DFT results

[DFT-PBEsol] Mg₄AsSe₂Cl (I4/mmm): static k value = 24.7
[DFT-r2SCAN] Au₂AgKSe₂ (C2/m): CBM effective mass = 0.34 mₑ
[DFT-r2SCAN] CuAgCaSi₂ (I-4m2), P = 6 GPa: cell parameter a = 4.055 Å, lattice parameter c = 10.09 Å, calculated density = 5.356 g/cm3, average nearest-neighbor distance = 2.509 Å, shortest Ca–X distance (X in the first shell) = 3.085 Å, longest Ca bond length in the first coordination shell = 3.237 Å
[LAK] Hf3Si5 (P-62m): heat of formation = -0.33 eV per atom
[DFT-HSE06] LaTeF (P-6m2): calculated minimum vertical band gap = 1.401 eV
[PET-OMat-S (machine-learned potential)] LiHSe (Cc), +1.6% [001] uniaxial strain: average volume per atom = 18.7 Å3/atom
[DFT-PBEsol] SrCu2F6 (P-31m), on the lattice of SrNi2F6 (remark: without LO-TO splitting): maximum zone-center phonon frequency (no LO-TO splitting) = 435 cm^-1
[PET-MAD-S 1.6+D3(BJ) (machine-learned potential)] Ga₄InBP₆ (P3m1): heat of formation = -0.32 eV per atom
[TM] KCsGeCl₆ (F-43m): CBM effective mass = 0.51 mₑ
[DFT-HSE06] PdCuTi₆ (Pm-3): heat of formation = -0.17 eV per atom
[DFT-r2SCAN] ordered K₀.₅Na₁.₅PtH₂ (P-4m2): calculated band-gap energy = 1.61 eV
[DFT-HSE06] W2Sn2SSe7 (P3m1): DOS near EF (about ±0.4 eV) = 0.110 states/eV per atom
[DFT-PBEsol] AlVO4 (Cmcm): average volume per atom = 10.8 Å3/atom
[PET-OMat-S (machine-learned potential)] Au₂AgRbSe₂ (C2/m): lowest optical phonon frequency at Γ (imaginary shown as negative) = 30.07 cm^-1
[AK13] BiYLu₂O₆ (R3): calculated band-gap energy = 4.09 eV
[DFT-PBEsol] TeO2 (Fdd2) (remark: doubtful: it relaxed to a cell whose proportions differ from the given one's by over 8%): average volume per atom = 15.6 Å3/atom; vs expt.: TeO2 (P41212): volume 14.70 Å³/atom (diffraction)
[DFT-r2SCAN] Ba2SiO4 (P21/m): heat of formation = -3.19 eV per atom; vs expt.: Ba2SiO4 (Pnma): formation enthalpy -2284.9 kJ/mol, or -3.383 eV/atom (298 K)
[HSE06+D3] NBrCl (P-1), (100)-plane biaxial strain: +2.4%, cell clamped out of plane (remark: without LO-TO splitting): maximum zone-center phonon frequency (no LO-TO splitting) = 2547 cm^-1
[DFT-HSE06] HfCu₂MgTe₄ (I-42m) (remark: doubtful): CBM effective mass = 0.45 mₑ
[evGW0@r2SCAN] NiZrGe half-Heusler, under biaxial strain of -1.5% in the (001) plane: calculated band-gap energy = 1.29 eV
[DFT-r2SCAN] Mo3Mn (Cmmm): lowest optical phonon frequency at Γ (imaginary shown as negative) = 112.2 cm^-1
[DFT-PBEsol] Cs2Sr2SbAs (P4mm): average volume per atom = 43.1 Å3/atom
[WC] Hf₃Sr₃Sb₂P₄ (P-1): heat of formation = -1.10 eV per atom
[DFT-r2SCAN] BiGaCo₂Nb₂ (I-42d): ω_max(Γ) of the simulation cell = 287.8 cm^-1